[r2SCAN meta-GGA] α-zinc metaphosphate (C2/c, No. 15): volume = 11 Å³ per atom; vs observed: volume 11.31 Å³/atom (diffraction)
[r2SCAN+rVV10] cesium plutonium chloride CsPu2Cl8 (P4/mmm, No. 123): volume = 32 Å³ per atom
[r2SCAN meta-GGA] titanium aluminum germanide Ti6AlGe3 (Cmcm, No. 63): volume = 16 Å³ per atom
[r2SCAN meta-GGA] Ti-Cu-Zn compound Ti2Cu2Zn (Cmmm, No. 65): volume = 14 Å³ per atom
[r2SCAN+rVV10] C18H14N2O3S (P-1): volume = 9 Å³ per atom
[r2SCAN meta-GGA] KLi4Pd3F12 (Im-3): volume = 11 Å³ per atom
[r2SCAN meta-GGA] cesium barium magnesium hydride Cs3BaMg2H9 (P-3m1, No. 164): volume = 18 Å³ per atom
[r2SCAN meta-GGA] Sc4Co2Pd (R-3m): volume = 18 Å³ per atom
[r2SCAN+rVV10] C10H14O2 (P2_1/c, No. 14): volume = 8 Å³ per atom
[r2SCAN+rVV10] C2H10CeCl3O3 (P-1, No. 2): volume = 12 Å³ per atom; vs observed: volume 12.31 Å³/atom (150 K, diffraction)
[r2SCAN+U+rVV10] potassium titanium bromide KTiBr4 (P-1, No. 2): volume = 31 Å³ per atom
[r2SCAN meta-GGA] Ba4N12Te (R-3, No. 148): volume = 20 Å³ per atom
[r2SCAN meta-GGA] Y-Rh-Ga compound Y4RhGa (C2/c, No. 15): volume = 26 Å³ per atom
[r2SCAN meta-GGA] potassium biselenite (P-1, No. 2): volume = 14 Å³ per atom
[r2SCAN meta-GGA] Ca-Ag-Au compound Ca8Ag2Au (C2/m, No. 12): volume = 34 Å³ per atom
[r2SCAN meta-GGA] Zr-Pd-Zn compound Zr4PdZn (P4/mmm, No. 123): volume = 20 Å³ per atom
[r2SCAN meta-GGA] Sc2ZrPt3 (Cmmm): volume = 18 Å³ per atom
[r2SCAN meta-GGA] Dy2MgGe2 (P4/mbm): volume = 22 Å³ per atom
[r2SCAN meta-GGA] Ba-Au-In-Sn compound BaAuIn2Sn (Imm2, No. 44): volume = 28 Å³ per atom
[r2SCAN+rVV10] C7H6CdN4S2 (P2_1/c, No. 14): volume = 13 Å³ per atom
[r2SCAN meta-GGA] Sm5O4(SeO3)2Cl3 (C2/m): volume = 17 Å³ per atom
[r2SCAN meta-GGA] Ni3Cu2Ga (Cmmm): volume = 11 Å³ per atom
[r2SCAN meta-GGA] Ba8Au2P (C2/m): volume = 50 Å³ per atom
[r2SCAN meta-GGA] Eu2PdZn (Pmc21): volume = 26 Å³ per atom